First-principles data

Task: estimate the LDA result for Cs2F6Mn (P-3m1) (+2% isotropic strain within the (0001) plane) (remark: doubtful).
Answer: electron effective mass 7.39 m_e

Task: estimate the PBEsol+D3(BJ) result for C22H12Se4 (P-1) (on the lattice of C22H12S4).
Answer: hole mass (harmonic mean over directions) 1.850 m_e

Q: What does GGA-PBEsol give for CdF6MgRb2 (Fm-3m) (-2% isotropic strain within the (001) plane)?
A: The electron effective mass is 0.51 m_e.

Task: estimate the PBEsol+DMFT result for LaMnPb2Ti (I-4m2) (remark: not the ground state).
Answer: largest lasting moment of a d shell in the paramagnet 3.380 μB and largest instantaneous moment of a d shell 3.559 μB

Q: What does PET-OMat-S (machine-learned potential) give for Nb6V (C2/m)?
A: The volume is 18 Å³/atom.

Task: estimate the OFR2 result for Hg4SiGe3 (Pmm2).
Answer: calculated band gap 0.0 eV

Q: What does r²SCAN+D3(BJ) give for 1T-S2V?
A: The density of states within about 0.2 eV of the Fermi level is 0.728 states/eV per atom, the mean Fermi velocity is 3.104 10⁵ m/s, the shear modulus (Hill average) is 37.00 GPa, the Young's modulus (Hill average) is 89.35 GPa, the elastic constant C11 is 186.3 GPa and the elastic constant C12 is 31.09 GPa.

Task: estimate the rev-vdW-DF2+U result for CdCu2S3SeSi (Cm).
Answer: volume 20 Å³/atom

Task: estimate the HSE06+D3 result for C10H6In2F4N4 (C2/m).
Answer: density 2.409 g/cm³, mean distance to the nearest neighbour 1.355 Å, lattice constant a 10.64 Å, lattice constant b 9.624 Å, lattice constant c 6.581 Å and β of the conventional cell 93.87 °

Task: estimate the BEEF-vdW result for CoMoNi2Si4W (C2) (pressurized to 12 GPa).
Answer: density of states within about 0.4 eV of the Fermi level 0.510 states/eV per atom

Task: estimate the GGA-PBEsol result for Co2Ge (Pnma) (-0.8% strain applied along the [010] axis).
Answer: volume 11 Å³/atom

Q: What does LDA give for C4CrTiV2 (R3m) (lattice parameters set to ZrV2CrC4 values)?
A: The magnetic moment is 0.1 μB/atom.

Task: estimate the LAK result for Ga3NbTa4 (I4/mmm) (remark: doubtful).
Answer: extinction coefficient at 589 nm 3.260

Q: What does HSE give for Al4Ga2InP7 (Imm2)?
A: The calculated band gap is 2.2 eV.

Q: What does GGA-PBEsol give for CoCrRhSe4 (Cm) (lattice parameters set to CoTiRhSe4 values)?
A: The density of states within about 0.2 eV of the Fermi level is 0.662 states/eV per atom, the spin polarisation near the Fermi level is 15.19 % and the largest spin moment on one atom is 2.530 μB.

Q: What does WC give for Ca3PbSe4 (Imma) (remark: doubtful: it includes the strain energy of another functional's geometry)?
A: The formation energy is -1.8 eV/atom.

Q: What does LDA give for Mn5Sc (P6/mmm) (lattice parameters set to ScCo5 values)?
A: The magnetic moment is 0.0 μB/atom.

Task: estimate the r²SCAN result for AgSnY (P63mc) (+3.6% (0001) biaxial strain, out-of-plane dimension fixed).
Answer: density of states within about 0.2 eV of the Fermi level 0.147 states/eV per atom, energy relative to the unstrained cell 36.78 meV/atom and mean in-plane stress, positive in tension 6.279 GPa

Q: What does HSE06+D3(BJ) give for In2SSe2 (R3m) (lattice parameters set to Sb2SSe2 values)?
A: The calculated band gap is 1.0 eV.

Q: What does TASK give for BGaN2 (P-6m2) (pressurized to 2 GPa) (remark: doubtful)?
A: The hole mass (harmonic mean over directions) is 0.507 m_e.

Q: What does SevenNet-l3i5 (machine-learned potential) give for Ge5SiY6 (C2)?
A: The volume is 23 Å³/atom.

Q: What does r²SCAN give for ScSi2 (Fm-3m)?
A: The density of states within about 0.2 eV of the Fermi level is 0.455 states/eV per atom, the mean Fermi velocity is 7.934 10⁵ m/s and the energy relative to the Cmcm structure is 636.1 meV/atom.

Task: estimate the GGA-PBEsol result for Br2I2K2Te (Amm2).
Answer: volume 39 Å³/atom

Q: What does r²SCAN give for Mn4Pt7 (P-1) (remark: not the ground state)?
A: The magnetic moment is 1.7 μB/atom.

Q: What does PET-OMAD-S (machine-learned potential) give for Ag2ZnSiO4 (Pc) (+1.5% biaxial strain in the (010) plane)?
A: The volume is 13 Å³/atom.
As measured, unstrained Ag2ZnSiO4 (Pc) has a volume of 12.98 Å³/atom (diffraction).

Q: What does MACE-MPA-0 (machine-learned potential) give for Cl5La2O2 (Cmmm) (remark: doubtful: it relaxed to a cell whose proportions differ from the given one's by over 8%)?
A: The volume is 43 Å³/atom.

Q: What does GGA-PBEsol give for pyrite-type GeN2 (+1% isotropic strain within the (001) plane)?
A: The electron effective mass is 0.50 m_e.

Task: estimate the rev-vdW-DF2 result for As2B2NSb (Imm2) (pressurized to 1 GPa).
Answer: calculated band gap 0.0 eV

Q: What does LDA give for Hg2ZnSe3 (P-3m1)?
A: The density of states within about 0.2 eV of the Fermi level is 0.433 states/eV per atom.

Task: estimate the r²SCAN result for RhMoO5 (Amm2) (at 2 GPa).
Answer: volume 13 Å³/atom

Task: estimate the SevenNet-0 (machine-learned potential) result for Al4CoMn8Ni3 (P-43m) (-0.8% strain applied along the [110] axis).
Answer: energy relative to the unstrained cell 0.092 meV/atom and uniaxial stress, positive in tension -0.379 GPa

Task: estimate the r²SCAN result for AlGa2Gd3Pd3 (Amm2) (lattice parameters set to Gd3Ni3AlGa2 values).
Answer: density of states within about 0.2 eV of the Fermi level 0.600 states/eV per atom, spin polarisation near the Fermi level 1.92 % and largest spin moment on one atom 6.875 μB